Pb3CdSe4 (P4/mmm) was studied in MACE-MPA-0 (machine-learned potential), where its lowest zone-center optical phonon frequency (negative if imaginary) equals -50.65 1/cm.
Within SevenNet-0 (machine-learned potential), Sr5Cu (P4/mmm) is found to have a mean atomic volume of 44.0 Å³/atom.
Within vdW-DF2, Ag2Zn5Al (Pbam) (+2% biaxial strain in the (010) plane) is found to have a density of states within about 0.4 eV of the Fermi energy of 0.288 states/eV per atom.
Within MACE-MPA-0 (machine-learned potential), LuSc2ZnN (P4/mmm) is found to have a lowest zone-center optical phonon frequency (negative if imaginary) of 98.68 1/cm.
MnSiN2 (P63/mmc) was studied in LDA (remark: not the ground state), where its net magnetization equals 0.64 μB/atom.
Within PBEsol, RhNi4 (I4/mmm) (-1% (001) biaxial strain) is found to have a strain perpendicular to the (001) plane of 1.249 %.
As measured, MgSiO3 (enstatite, Pbca) has a band gap of 8.8 eV (300 K, normal-incidence specular reflectance). Within HSE06, MgSiO3 (P21/c) is found to have a calculated minimum direct energy gap of 6.747 eV.
CBrN (Pmmn) (at 1.5 GPa) was studied in LAK, where its hole conductivity effective mass (directional harmonic mean) equals 1.489 m_e.
Experiment gives unstrained ScSe (NaCl type, Fm-3m) a = 5.398 Å (298 K). NaCl-type ScSe (-3% (111) biaxial strain) was studied in r2SCAN, where its unit-cell edge length a equals 5.429 Å, its D_calc equals 5.158 g/cm^3, its average nearest-neighbor distance ⟨dNN⟩ equals 2.715 Å, its shortest Sc–X distance (X in the first shell) equals 2.715 Å, its longest Sc–neighbour distance in the first coordination sphere equals 2.715 Å and its strain perpendicular to the (111) plane equals 3.656 %.
P2-NaCoO2 (P63/mmc) (under +3% shear between [1-100] and [0001]) was studied in r2SCAN (remark: doubtful), where its me* equals 1.15 m_e.
MgSnF6 (Fm-3m) was studied in RPA@r2SCAN, where its E_form equals -3.10 eV atom⁻¹.
PbTi2GeO6 (Fm-3m) (under 8 GPa) was studied in PBEsol (remark: doubtful), where its me* equals 0.61 m_e.
In experiments on BaMoO4 (scheelite, I41/a) at ambient pressure, the optical gap is 4.47 eV (powder, ball-milled 30 min at 850 rpm, crystallite size 27 nm, UV-Vis absorption). BaMoO4 (I41/a) (at 16 GPa) was studied in DD-RSH-CAM, where its calculated electronic band gap equals 6.98 eV.
Hf2TaS5Te (P3m1) (+0.8% (0001) biaxial strain) was studied in r2SCAN+D3(BJ), where its mean atomic volume equals 22.7 Å³/atom.
Within WC, Hg3ZnS2Te2 (P3m1) (remark: doubtful: it includes the strain energy of another functional's geometry) is found to have an E_form of -0.19 eV atom⁻¹.
Experiment gives C32H30O8S2 (P-1) a volume of 9.78 Å³/atom (100 K, diffraction). Within rVV10, C32H30O8S2 (P-1) is found to have a mean atomic volume of 9.5 Å³/atom.